SrCdGeTe$_4$, (100)-oriented slab, ca. 13 Å thick, in the ordered crystal's own setting, outermost Te sites occupied by S; HSE06@PBE; E$_{vac}$ − E$_{CBM}$: 4.38 eV
(11$\bar{2}$0) niobium monophosphide surface in P$\bar{6}$m2, slab thickness = 11.6 Å; PBE; calculated energy gap: 0.00 eV; vs observed: bulk NbP (I41md): band gap 0 eV (a metal, no gap)
zirconium tantalum aluminum carbide (Zr$_3$Ta$_3$Al$_2$C$_4$) in P$\bar{3}$m1, V$_{Ta}^{×}$ (6-fold site), 36 atoms per supercell, pure elements as reference; PBE (remark: doubtful: it includes the strain energy of another functional's geometry); formation energy E$_f$: 7.22 eV
tantalum tungsten nitride (TaW$_2$N$_3$) in P31c, V$_{W}^{×}$ (site 1 of 2), supercell of 36 atoms; PBEsol; average DOS within approximately ±0.4 eV of the Fermi level: 0.337 states/eV per atom
(111) gamma′-TiNi$_3$ surface, slab thickness = 8.2 Å; LDA; average DOS within approximately ±0.2 eV of the Fermi level: 0.912 states/eV per atom
hafnium tungsten carbide (HfWC), (11$\bar{2}$0)-oriented slab, thickness ≈ 8 Å, Nb substituted for the outermost Hf; PBEsol; ⟨d$_{NN}$⟩: 2.097 Å; thickness d from the bottommost to the topmost atom: 6.132 Å; substituent–host NN distance in the slab: 2.094 Å
Ag-Cu-Al compound AgCuAl$_2$ in P$\bar{6}$m2; PBE; average DOS within approximately ±0.4 eV of the Fermi level: 0.268 states/eV per atom
Li-Rh compound LiRh in P$\bar{6}$m2, V$_{Rh}^{×}$, supercell of 36 atoms; PBEsol (remark: doubtful); average DOS within approximately ±0.4 eV of the Fermi level: 0.680 states/eV per atom
zirconium tin sulfide (ZrSnS$_4$) in Imma; PBEsol (remark: doubtful: it includes the strain energy of another functional's geometry); E$_{form}$: -0.93 eV/atom
VS$_2$O$_8$ in R3; r2SCAN+D3(BJ); largest local magnetic moment (spin contribution): 1.144 μB
CsI in Fm-3m, (110) surface, 13.5 Å film; LDA (remark: doubtful: it includes the strain energy of another functional's geometry); specific surface energy: 0.20 J/m^2
ScB3N4 in Imm2, Si substituting for B (site 4 of 4), 16.7% Si; LDA; calculated HOMO-LUMO gap: 0.000 eV
Pd-Sn compound PdSn$_4$ in Ccce; PBEsol (remark: doubtful); average DOS within approximately ±0.4 eV of the Fermi level: 0.434 states/eV per atom
Mg-Ag-Zn compound Mg$_2$AgZn in Fm$\bar{3}$m, Mg$_{Zn}^{×}$, 32 atoms per supercell, pure elements as reference; PBE+D3(BJ) (remark: doubtful: it includes the strain energy of another functional's geometry); formation energy E$_f$: 0.09 eV
Ti-Ag compound TiAg in P4/nmm, (100) surface, slab thickness = 8.5 Å; EAM (force field); specific surface energy: 1.30 J/m^2
SnPt$_2$S$_2$Te$_4$, ultrathin sheet; HSE06; calculated energy gap: 1.60 eV
zirconium titanium selenide (ZrTiSe$_4$) in P2/m, ultrathin sheet, 2L; PET-MAD-S 1.6 (machine-learned potential) (remark: doubtful: it includes the strain energy of another functional's geometry); cleavage energy: 0.02 J/m^2
(11$\bar{2}$0) GaAl$_4$As$_3$Sb$_2$ surface in R3m, slab thickness = 4.2 Å; HSE06; VBM depth below vacuum: 5.84 eV
(110) common salt surface, slab thickness = 5.9 Å; r2SCAN+D3(BJ) (remark: doubtful: it includes the strain energy of another functional's geometry); specific surface energy: 0.51 J/m^2; vs observed: NaCl (Fm-3m): surface energy 0.3 J/m² (in air, splitting)
Cd$_3$Hg$_3$Se$_2$STe$_3$ in Cm, Te$_{Hg}^{×}$ (site 2 of 2), 36 atoms per supercell, pure elements as reference; PBEsol; formation energy E$_f$: 1.68 eV
4H-gallium monoselenide, ultrathin sheet, thickness 1 layer; HSE06@PBE; VBM depth below vacuum: 6.33 eV; vs observed: GaSe (phase not stated): ionisation energy 5.4 eV
As2I2MoW, sheet; revPBE; average DOS within approximately ±0.4 eV of the Fermi level: 0.451 states/eV per atom
HfSn$_2$GeO$_8$ in Cmm2; HSE06@PBE; calculated width of the largest electronic gap close to E$_F$: 3.844 eV; calculated HOMO-LUMO gap: 3.844 eV
lanthanum iridium germanide (LaIrGe$_3$) in I4mm, (100) surface, slab thickness = 8.9 Å; PBE; ⟨d$_{NN}$⟩: 2.600 Å; film thickness (nucleus to nucleus): 7.044 Å; shortest interatomic distance d$_{min}$: 2.401 Å
(111) antifluorite diiridium phosphide surface, slab thickness = 12.9 Å; PBE; specific surface energy: 1.85 J/m^2
(11$\bar{2}$0) InGaPAs surface in P3m1, slab thickness = 6.2 Å; PBE; E$_{vac}$ − E$_{CBM}$: 4.31 eV
mercury titanium nitride (HgTiN$_2$) in P3m1, Si$_{N}$ (4-fold site), 1 of 18 replaced; LDA (remark: doubtful: it includes the strain energy of another functional's geometry); substitutional energy: 4.50 eV
(001) orthorhombic chromium monoboride surface, slab thickness = 8.7 Å; PBEsol (remark: doubtful); specific surface energy: 4.39 J/m^2
KLi$_2$PS$_4$ in I$\bar{4}$2m, Li$_{P}^{×}$, 32 atoms per supercell, pure elements as reference; r²SCAN; formation energy E$_f$: 2.95 eV
SnSi$_5$C$_6$ in P3m1, C$_{i}^{×}$, supercell of 48 atoms; PBEsol; maximum host-atom displacement: 0.518 Å
Ni-Fe compound NiFe in R$\bar{3}$m, (10$\bar{1}$1) surface, slab thickness = 8.5 Å; r²SCAN; magnetic moment per atom: 1.78 μB per atom
molybdenum mononitride in P6$_3$/mmc, O$_{i}^{×}$, biaxial ε$_∥$ = -0.8% on (0001), 32 atoms/cell; LDA; average DOS within approximately ±0.4 eV of the Fermi level: 0.391 states/eV per atom